Computed values

[LAK] cubic perovskite potassium manganese trifluoride (space group Pm-3m): C33 = 130 GPa, C44 = 25.6 GPa, C66 = 25.6 GPa [expt.: C44 25.6 GPa (cubic, single crystal, Brillouin scattering)]
[vdW-DF3-opt2] thoria (ThO2) (space group Fm-3m): C33 = 360 GPa, C44 = 76.2 GPa, C66 = 76.2 GPa [expt.: C44 79 GPa (single crystal, ultrasonic pulse echo)]
[r²SCAN+D3] monazite neodymium orthophosphate: C33 = 214 GPa, C44 = 58.7 GPa, C66 = 55.5 GPa
[RPBE] MnP-type NiSi (space group Pnma): C33 = 218 GPa, C44 = 101 GPa, C66 = 120 GPa
[r²SCAN+rVV10] B2 MgAg: C33 = 93.6 GPa, C44 = 57.2 GPa, C66 = 57.2 GPa [expt.: C44 47.55 GPa (beta', single crystal, 300 K)]
[vdW-DF-cx] K (space group Im-3m): C33 = 3.8 GPa, C44 = 2.7 GPa, C66 = 2.7 GPa [expt.: C44 1.9 GPa (bcc, 298 K)]
[GGA-PBE] Fe4O5 (space group Cmcm): C33 = 225 GPa, C44 = 56.8 GPa, C66 = 59.5 GPa
[r²SCAN+D4] CaF2 (space group Fm-3m): C33 = 174 GPa, C44 = 36.0 GPa, C66 = 36.0 GPa [expt.: C44 33.7 GPa (cubic, single crystal), C66 33.8 GPa (fluorite, single crystal)]
[rev-vdW-DF2] galenobismutite (PbBi2S4): C33 = 86.0 GPa, C44 = 37.2 GPa, C66 = 24.9 GPa
[revTPSS] CsCl-type TmZn: C33 = 104 GPa, C44 = 55.5 GPa, C66 = 55.5 GPa [expt.: C44 52.2 GPa (300 K)]
[revPBE] dicalcium cuprate (Ca2CuO3) (space group Immm): C33 = 224 GPa, C44 = 95.9 GPa, C66 = 28.5 GPa
[GGA-PBEsol] CaZn2 (space group Imma): C33 = 76.1 GPa, C44 = 23.9 GPa, C66 = 17.4 GPa
[PBE0] ErVO4 (space group I41/amd): C33 = 338 GPa, C44 = 51.9 GPa, C66 = 21.6 GPa [expt.: C33 313 GPa (Brillouin scattering), C44 50.1 GPa (Brillouin scattering), C66 17.7 GPa (Brillouin scattering)]
[r²SCAN+D4] siderite (FeCO3) (space group R-3c): C33 = 149 GPa, C44 = 42.5 GPa, C66 = 55.2 GPa [expt.: C33 125 GPa (by Brillouin spectroscopy), C44 41 GPa (by Brillouin spectroscopy), C66 59 GPa (give or take 3, by Brillouin spectroscopy)]
[revPBE] alpha-hafnium: C33 = 189 GPa, C44 = 54.1 GPa, C66 = 55.0 GPa [expt.: C33 197 GPa (experimental value quoted from Landolt-Börnstein), C44 55.7 GPa (single crystal, 300 K), C66 55.1 GPa (hcp, single crystal, 173 K, contains 4.1 mass% Zr)]
[AM05] huntite-type gadolinium iron borate: C33 = 193 GPa, C44 = 40.0 GPa, C66 = 58.6 GPa